Calculations on Ti₄Re₃Cu (Im3̄m, cubic) with r2SCAN yield a shear modulus of 76.3 GPa and a modulus of elasticity of 205 GPa.

With PBE, we obtain for divanadium phosphide (P4/nmm, tetragonal) a magnetic moment of 0.00 Bohr magnetons per atom.

With r2SCAN, we obtain for magnesium molybdate (F4̄3m, cubic) a magnetic moment of 0.00 Bohr magnetons per atom.

Calculations on PtPb2 (I4/mcm) with the RPA on formation and cohesion (on PBEsol's orbitals) yield a RPA energy of formation ΔE_f of -0.19 eV atom⁻¹.

With HSEsol, we obtain for Ag₂PdBr₆ (C2/m, monoclinic) a ΔH_f of -0.36 eV atom⁻¹.

Calculations on CsYHfO₄ (P1̄, triclinic) with r2SCAN yield a ΔH_f of -3.33 eV atom⁻¹.

Calculations on ZnRhF₇ (Imma, orthorhombic) with r2SCAN (remark: the magnetic order is undecided) yield a maximum atomic magnetic moment μ_max of 0.96 μB, a saturation magnetic polarisation J_s of 0.00 T and an energy by which FM order is favored over the best competing order of -1 meV per magnetic atom.

Calculations on BeH2 (I-42d) with r2SCAN yield a ΔH_f of -0.09 eV atom⁻¹. Experiment gives BeH2 (phase not stated) a formation enthalpy of -4.6 kcal/mol, or -0.0665 eV/atom (298.15 K).

Calculations on Sr2BN2(N3) (P-6m2) (start: HSE06) with GW (G₀W₀@HSE06) yield a theoretical energy gap of 4.52 eV.

Calculations on Cs2Cr3P3 (Amm2) with r2SCAN+rVV10 yield a ρ_calc of 4.29 g/cc, a cohesive energy E_c of 3.42 eV atom⁻¹ and a Fermi-level density of states of 0.222 per eV per atom.

With r2SCAN, we obtain for Zr₃NiO (Cmcm, orthorhombic) a magnetic moment of 0.00 Bohr magnetons per atom.

With r2SCAN, we obtain for Na3Cr(PO4)2 (C2/m) a magnetic moment of 0.00 Bohr magnetons per atom. When Na3Cr(PO4)2 (C2/c) is measured, the saturation moment per atom is 0.2071 μB (powder, in a saturating field, 1.6 K, pulsed-field magnetisation scaled to SQUID data).

Calculations on Mn₂ZnP₂ (P4₂/nmc, tetragonal) (transition: Néel) with r2SCAN fit to orders, Monte Carlo yield a T_N (fit to magnetic configurations) of 562 K.

Calculations on selenium monosulfide (C2, monoclinic) with r2SCAN+rVV10 yield a ρ_calc of 3.52 g/cc, an E_hull (compound itself excluded from the hull) of 28 meV per atom and a cohesive energy E_c of 2.86 eV atom⁻¹. Experimentally, SeS (phase not stated) has a density of 3.056 g/cm³ (273 K).

With PBE, we obtain for CsCaYCl₆ (F4̄3m, cubic) a theoretical E_g^dir of 4.61 eV.

Calculations on Y₂MnFeO₆ (P2₁/c, monoclinic) with r2SCAN+U yield an E_hull (compound itself excluded from the hull) of 20 meV per atom.

With r2SCAN, we obtain for Li3Cr3S4I4 (R3m) (remark: the magnetic order is undecided) a maximum atomic magnetic moment μ_max of 2.82 μB, a saturation magnetic polarisation J_s of 0.31 T and an energy by which FM order is favored over the best competing order of 0.0 meV per magnetic atom.

With PBE, we obtain for AgZn₄As₃ (R3̄m, rhombohedral) a ΔH_f of -0.05 eV atom⁻¹.

Calculations on K₂CrTe₂ (C2/m, monoclinic) with r2SCAN yield a ρ_calc of 3.51 g/cc, an E_hull (compound itself excluded from the hull) of 32 meV per atom, a cohesive energy E_c of 2.84 eV atom⁻¹ and a Fermi-level density of states of 0.16 per eV per atom.

Calculations on K2PtBi2 (Cmcm) with r2SCANh yield a V/N of 33.6 Å³/atom.

With r2SCAN+rVV10, we obtain for KNi₂AlO₆ (Cmcm, orthorhombic) a ρ_calc of 3.66 g/cc, an E_hull (compound itself excluded from the hull) of -28 meV per atom and a cohesive energy E_c of 4.95 eV atom⁻¹.

Calculations on Cs₂FeF₆ (I4/mmm, tetragonal) with r2SCAN+U yield a ΔH_f of -2.68 eV atom⁻¹.

With r2SCAN+rVV10, we obtain for Li₂PtI₆ (R3̄, rhombohedral) a ΔH_f of -0.72 eV atom⁻¹.

Calculations on MgFe₂P₂ (I4/mmm, tetragonal) with r2SCAN yield a ΔH_f of -0.45 eV atom⁻¹.